DFT results

HSE06 predicts that Ca3CoC4 (space group C2/m) (+0.5% biaxial strain in the (100) plane) has a calculated band gap of 0.00 eV.
r2SCAN predicts that ordered Ga2.5Al0.5N2Sb (space group Pmm2, No. 25) has a volume of 15.5 Å³ per atom.
WC gives RbLi2Bi (space group R3m) a formation energy of -0.51 eV per atom.
HISS gives CrTiSi3C5 (space group P3m1, No. 156) a calculated band gap of 0.88 eV.
SCAN+rVV10 predicts that ZrTaNbSi6 (space group P2, No. 3) (remark: doubtful: it includes the strain energy of another functional's geometry) has a formation energy of -0.50 eV per atom.
PBEsol gives CsYSTe (space group R3m) a lowest optical phonon at the zone centre (negative if imaginary) of 55.97 cm⁻¹, a mean electronic relative permittivity of 6.403, a long-wavelength refractive index (mean over directions) of 2.530 and a birefringence (extraordinary less ordinary index) of -0.328.
r2SCAN gives NaLaIn2Br6 (space group R3, No. 146) (remark: doubtful) a hole mass (harmonic mean over directions) of 3.708 m_e.
HSE06 predicts that CsTiO6Br (space group P312) (on the lattice of CsTiO6I) has a calculated smallest direct gap of 2.573 eV.
r²SCAN+rVV10 predicts that ordered Cd0.2Mg0.2Zn0.6S0.4Te0.6 (space group Cm, No. 8) has a volume of 26.3 Å³ per atom.
MS-B86bl predicts that LiRhNiIn (space group F-43m, No. 216) has a density of states within about 0.2 eV of the Fermi level of 0.407 states/eV per atom and a mean Fermi velocity of 5.332 10⁵ m/s.
LDA predicts that NaInGeF6 (space group P312) (remark: doubtful: it includes the strain energy of another functional's geometry) has a formation energy of -2.56 eV per atom.
PBEsol gives ZrAg5 (space group P4/mmm, No. 123) a volume of 17.4 Å³ per atom.
HSE06 predicts that CaMg2Hg2 (space group I4/mmm, No. 139) (keeping the CaMg2Au2 lattice) (remark: without LO-TO splitting) has a highest zone-center phonon of 299 cm⁻¹.
SG4 gives CoAsTe (space group Pmn21, No. 31) a density of states within about 0.2 eV of the Fermi level of 0.320 states/eV per atom.
MACE-MPA-0 (machine-learned potential) predicts that VW2 (space group I4/mmm, No. 139) ([001]–[110] shear strain: +3%) (remark: without LO-TO splitting) has a highest zone-center phonon of 283 cm⁻¹.
PET-OMat-S (machine-learned potential) gives Ag3CuCl4 (space group I-42m, No. 121) a volume of 25.4 Å³ per atom.
r2SCAN predicts that monoclinic copper germanium sulphide (+1% (010) biaxial strain) has a calculated smallest direct gap of 0.399 eV. As measured, unstrained Cu2GeS3 (Cc) has a band gap of 1.65 eV (powder, 295 K, quantum-efficiency edge).
r²SCAN+D3(BJ) predicts that Ga6P3As2Sb (space group Pmm2, No. 25) has a calculated smallest direct gap of 1.067 eV.
PET-OMAD-S+D3(BJ) (machine-learned potential) gives Sc2InY3N6 (space group P-3m1, No. 164) a bulk modulus of 184 GPa.
r2SCAN gives PbCu2O3 (space group P2/m) a density of 7.745 g/cm³, a mean distance to the nearest neighbour of 2.021 Å and a mean distance from Pb to its 8 nearest neighbours of 2.681 Å.
r²SCAN+D4 gives Hg2Be3S4Se (space group R3m, No. 160) a calculated band gap of 0.00 eV.
AM05 gives ordered Ga0.5Al0.5Sb (space group Pmm2, No. 25) (remark: doubtful: it includes the strain energy of another functional's geometry) a formation energy of -0.13 eV per atom.
r²SCAN+D3(BJ) predicts that BF2 (space group P21/c, No. 14) (pressurized to 1 GPa) has a lattice constant a of 4.584 Å, a lattice constant b of 6.237 Å, a lattice constant c of 6.224 Å, a density of 2.247 g/cm³, a mean distance to the nearest neighbour of 1.321 Å and a shortest distance from F to its first shell of neighbours of 1.318 Å. Experimentally, BF2 (P21/c) has a = 4.826 Å (single crystal, single-crystal X-ray diffraction, on the paper's own axes). Experimentally, BF2 (monoclinic, P21/c) at ambient pressure has a density of 1.92 g/cm³ (calculated from unit cell).
PBEsol predicts that RhLiCu4 (space group F-43m) has a lowest optical phonon at the zone centre (negative if imaginary) of 45.75 cm⁻¹, an electron-phonon coupling constant λ of 0.243 and an electrons' mean free path at 300 K of 9.063 nm.
PBEsol predicts that Rb2K2CdBi2 (space group R-3m) has a volume of 47.8 Å³ per atom.
PBEsol predicts that ZrHf2Ru3 (space group P4/mmm) (on the lattice of ZrTi2Ru3) has a resistivity times mean free path, ρλ (along c) of 16.19 10⁻¹⁶ Ω m².
PBEsol+DMFT gives Co5Al (space group Amm2) a calculated band gap of 0.00 eV.
PET-OMAD-S (machine-learned potential) gives ordered Sn0.375Si0.125Ge0.5 (space group Cm, No. 8) (pressurized to 0.5 GPa) (remark: without LO-TO splitting) a highest zone-center phonon of 331 cm⁻¹.
HSE06 gives K2TlAsCl6 (space group R3, No. 146) (+1.6% biaxial strain parallel to (11-20), zero out-of-plane strain) (remark: doubtful: the cells may differ in a second way, such as a distortion that only some of them made, so their differences needn't come from the stated change) a calculated band gap of 3.30 eV.
HISS predicts that Au2CuSn (space group R3m, No. 160) (remark: without LO-TO splitting) has a highest zone-center phonon of 173 cm⁻¹.
r2SCAN predicts that ordered SrPdAuSi0.5Ge1.5 (space group C2, No. 5) has a formation energy of -0.63 eV per atom.
PBEsol predicts that LiAgSO4 (space group I-4, No. 82) (remark: doubtful) has a hole mass (harmonic mean over directions) of 8.235 m_e.